First-principles data

1. NaSb4I12Br7Cl24 (space group No. 1): rev-vdW-DF2 formation energy -0.51 eV/atom
2. V5O9 (space group P-1): r2SCAN formation energy -2.57 eV/atom; vs experimental value: formation enthalpy -3393 kJ/mol (powder, 298.15 K, combustion calorimetry)
3. tricobalt tellurate (space group No. 146): r²SCAN+U+rVV10 formation energy -1.28 eV/atom
4. Ca8Al3 (space group No. 2): r2SCAN formation energy -0.18 eV/atom
5. NbNi6Al (space group No. 123): r2SCAN formation energy -0.37 eV/atom
6. Pt14IrMoS16 (space group No. 8): r2SCAN formation energy -0.47 eV/atom
7. Rb2Ba4Mn5TeO18 (space group No. 164): r²SCAN+U formation energy -2.23 eV/atom
8. Ba3La7Cr7Ti3O30 (space group P1): r²SCAN+U formation energy -3.25 eV/atom
9. Zr4C3As (space group P63/mmc): PBEsol formation energy -1.01 eV/atom
10. Sn2TeI2 (space group No. 166): HSE06+D3 formation energy -0.42 eV/atom
11. Cu3MgCdIn3Si4S16 (space group No. 7): r2SCAN formation energy -0.77 eV/atom
12. Ca15ZnO16 (space group No. 141): r²SCAN0 formation energy -2.63 eV/atom
13. Ba2InBi2F (space group No. 132): r²SCAN+rVV10 formation energy -1.64 eV/atom
14. WNiPt (space group Imm2): r2SCAN formation energy -0.21 eV/atom
15. Y4Ni2GaGe4 (space group No. 12): r2SCAN formation energy -0.84 eV/atom
16. BaZn3(NH2)3F5 (space group No. 1): HSE06 formation energy -1.46 eV/atom
17. germanium(II) oxide (space group No. 19): HSE06 formation energy -1.09 eV/atom; vs experimental value: GeO (phase not stated): formation enthalpy -248.9 kJ/mol (anhydrous black form)
18. Li2BaSrSb2 (space group P-3m1): r2SCAN formation energy -1.14 eV/atom
19. Ta7V7MoPoO40 (space group No. 8): r²SCANh formation energy -2.66 eV/atom
20. LiMo2Al2B2 (space group Cmmm): r2SCAN formation energy -0.39 eV/atom
21. Lu17Al15O48 (space group No. 148): r2SCAN formation energy -3.59 eV/atom
22. BiNb18Sb10Te31 (space group P3m1): r²SCAN+rVV10 formation energy -0.48 eV/atom
23. Sr2HfSi8O20 (space group I422): PBE0 formation energy -3.04 eV/atom
24. Sn2Ta2O7 (space group P2/c): r2SCAN formation energy -2.46 eV/atom